DFT results

* bcc V(1 1 0), 6.3 Å slab: DFT (PBE) computed bandgap 0.00 eV [experimental value: bulk V (Im-3m): band gap 0 eV (a metal, no gap)]